Computed values

[DFT (r2SCAN)] cubic CsSnBr3 (Pm-3m): mean atomic volume = 40 Å3/atom
[DFT-PBE] tetragonal ordered Cs₁.₅Rb₀.₅PtCl₆ (P4̄m2, No. 115), [001]–[100] shear strain: +6.75% (remark: doubtful): direction-averaged hole mass m_h (harmonic mean) = 3.654 m_0
[revPBE+D3(BJ)] monoclinic Bi4 I1 O4 P1 (C2/m, No. 12), -0.75% (001) biaxial strain (remark: doubtful: the gap is so narrow that the bands may be inverted): direction-averaged hole mass m_h (harmonic mean) = 0.392 m_0
[PET-OMat-S (machine-learned potential)] rhombohedral Bi1 O3 Sc1 (R3c, No. 161): mean atomic volume = 14 Å3/atom [expt.: Bi1 O3 Sc1 (C2): volume = 13.73 Å³/atom (diffraction)]
[rigid-ion Morse (force field)] monoclinic Co1 Ni1 O2 (P2/m, No. 10), +2.4% (001) biaxial strain (remark: doubtful: it relaxed to a cell whose proportions differ from the given one's by over 8%): mean atomic volume = 10 Å3/atom
[DFT-PBEsol] tetragonal Nb1 O6 Sr2 Zr1 (P4/mmm, No. 123): mean atomic volume = 14 Å3/atom
[DFT-PBEsol] monoclinic ordered Ge₀.₂₅Si₀.₇₅O₂ (P2/m, No. 10), +2% (001) biaxial strain, out-of-plane dimension fixed: direction-averaged hole mass m_h (harmonic mean) = 1.311 m_0
[DFT-PBEsol] trigonal Al3 As2 Sb1 (P3m1, No. 156), -0.75% strain applied along the [11̄00] axis: unit-cell parameter a = 4.099 Å, c-axis lattice parameter = 20.40 Å, density = 3.924 g/cc, average nearest-neighbor distance = 2.503 Å, min. As–1NN distance = 2.468 Å, maximum distance from As to its first-shell neighbors = 2.500 Å
[DFT-PBE] tetragonal Co4 Fe1 Pt3 (I4/mmm, No. 139), +3% (001) biaxial strain: mean atomic volume = 13 Å3/atom
[PBE+D3(BJ)] tetragonal Al1 O4 P1 (I4̄, No. 82): mean atomic volume = 15 Å3/atom [expt.: Al1 O4 P1 (P3121): volume = 12.86 Å³/atom (diffraction)]
[WC] orthorhombic ordered Ba₀.₅Sr₀.₅TiO₃ (Amm2, No. 38), -1.2% (001) biaxial strain: computed E_gap = 2.0 eV [expt.: Ba0.5Sr0.5TiO3 (alloy, Pm-3m): optical gap = 3.2 eV (film, spin-coated at 8000 rpm on Si, annealed at 850 C, Tauc plot from reflectance)]
[PET-OMAD-S (machine-learned potential)] tetragonal As2 Ga3 P1 (I4̄m2, No. 119), cell parameters taken from In₃PAs₂: compression modulus = 20 GPa
[MACE-MPA-0 (machine-learned potential)] orthorhombic Ni1 Pd2 Si6 (Immm, No. 71): shear modulus (VRH average) = 23.50 GPa, Hill-averaged Young's modulus = 66.82 GPa
[DFT-PBEsol] TiTaSiGe (Pmmm), +2.25% biaxial strain in the (001) plane: electronic DOS in a window of about ±0.2 eV centered on the Fermi energy = 0.493 states/eV per atom, E_strain = 9.263 meV atom⁻¹, direction-averaged in-plane stress σ_ip (positive for tension) = 4.128 GPa
[DFT-PBE] 10H-ZnS, +1.6% (0001) biaxial strain: CBM effective mass = 0.16 m_0 [expt.: unstrained ZnS (phase not stated): electron mass = 0.28 m_e (at Γ)]
[PET-OMAD-S (machine-learned potential)] orthorhombic ordered Cd₀.₅Hg₀.₅S₀.₅Te₀.₅ (Pmm2, No. 25): shear modulus (VRH average) = 12.71 GPa, Hill-averaged Young's modulus = 35.03 GPa, isotropic Poisson ratio (VRH) = 0.379, aggregate compressional wave velocity V_P = 3.126 km s⁻¹, speed of sound (shear waves, polycrystal) = 1.382 km s⁻¹, Debye temperature from elastic constants = 150.3 K